trigonal Re2Se3Te (space group #156)
functional: LDA
remark: doubtful: it includes the strain energy of another functional's geometry
enthalpy of formation: -0.02 eV per atom

Pb2GeSn (space group R3m)
functional: GGA-PBEsol
enthalpy of formation: 0.23 eV per atom

trigonal In2Al4NAs5 (space group #156)
functional: PET-MAD-S 1.6 (machine-learned potential)
lowest optical phonon frequency at Γ (imaginary shown as negative): 35.39 1/cm

hexagonal BaSrMn2O6 (space group #187)
functional: r²SCAN
remark: not the ground state
mean atomic volume: 13.1 Å3/atom

Li2BiNbO6 (space group R3)
functional: revPBE
mean atomic volume: 12.0 Å3/atom

MnS (space group Cmc21)
functional: GGA-PBEsol
d_max from S to its first coordination shell: 2.332 Å

hexagonal V2WMoS8 (space group #187), +1% [1-100] uniaxial strain
functional: PBE+D3(BJ)
net magnetization: 0.13 μB/atom

nickeline (NiAs) (space group #194), (0001) in-plane biaxial strain of -2.4%, no out-of-plane cell relaxation
functional: SevenNet-0 (machine-learned potential)
lowest optical phonon frequency at Γ (imaginary shown as negative): 124.9 1/cm

cubic SnSiO4 (space group #216), under an applied pressure of 1 GPa
functional: rigid-ion Morse (force field)
mean atomic volume: 22.3 Å3/atom

Na6Se2O8FCl (space group Fm-3m)
functional: SevenNet-l3i5 (machine-learned potential)
mean atomic volume: 16.1 Å3/atom

NaAgO (space group F-43m), +2% biaxial strain in the (001) plane
functional: GGA-PBE
lowest optical phonon frequency at Γ (imaginary shown as negative): 59.84 1/cm

hexagonal Sc2Ta2Al3 (space group #191), under biaxial strain of -1% in the (0001) plane
functional: GGA-PBEsol
lattice constant a: 5.178 Å
cell parameter along the c axis: 5.288 Å
crystallographic density Dx: 7.206 g/cm³
nearest-neighbor distance averaged over all atoms: 2.685 Å
shortest Ta–X distance (X in the first shell): 2.525 Å
d_max from Ta to its first coordination shell: 3.245 Å

orthorhombic GaAl2N3 (space group #71), +0.8% [100] uniaxial strain
functional: GGA-PBEsol
d_max from N to its first coordination shell: 2.099 Å
average transverse strain: -0.139 %

trigonal KLiCu2Te2 (space group #164)
functional: GGA-PBE
conduction-band effective mass: 0.16 m_e

rhombohedral Zr3CN (space group #161), under biaxial strain of +1% in the (0001) plane
functional: GGA-PBEsol
out-of-plane strain normal to (0001): -0.656 %

LaScO3 (space group P-3m1)
functional: MACE-MPA-0+D3(BJ) (machine-learned potential)
mean atomic volume: 13.6 Å3/atom
measured: LaScO3 (Pnma): volume = 13.31 Å³/atom (diffraction)

orthorhombic Sr2HfTiO6 (space group #38)
functional: MACE-MPA-0 (machine-learned potential)
lowest optical phonon frequency at Γ (imaginary shown as negative): 69.57 1/cm

tetragonal Pb3ZrTi2O9 (space group #123)
functional: r²SCAN
computed electronic band gap: 1.97 eV

Sn6Ge3Si (space group R3m), -0.8% biaxial strain in the (0001) plane
functional: GFN1-xTB (tight binding)
mean atomic volume: 29.2 Å3/atom

demicheleite-(Cl) (BiSCl)
functional: PBE+D3(BJ)
lattice constant a: 7.779 Å
unit cell dimension b: 3.987 Å
cell parameter along the c axis: 9.780 Å
crystallographic density Dx: 6.054 g/cm³
nearest-neighbor distance averaged over all atoms: 2.730 Å
shortest S–X distance (X in the first shell): 2.634 Å
measured: a = 7.7, b = 4, c = 9.87 Å (diffraction, on the paper's own axes), density = 6.04 g/cm³ (298 K, X-ray)

cubic BaBiO3 (space group #221)
functional: r²SCAN
D(E) averaged from about 0.2 eV below to about 0.2 eV above EF: 0.152 states/eV per atom
total energy with respect to the C2/m structure: 28.05 meV/atom

LuTaS2Se2, 2D form, under an in-plane biaxial strain of +0.5%
functional: GGA-PBEsol
remark: doubtful
workfunction: 5.73 eV

B11 TiAg (space group P4/nmm), +0.75% biaxial strain in the (001) plane
functional: EAM (force field)
mean atomic volume: 17.8 Å3/atom
measured: unstrained TiAg (P4/mmm): volume = 17.17 Å³/atom (diffraction)

rhombohedral NaPO3 (space group #160), lattice parameters set to AgPO3 values
functional: optB88-vdW
computed electronic band gap: 2.45 eV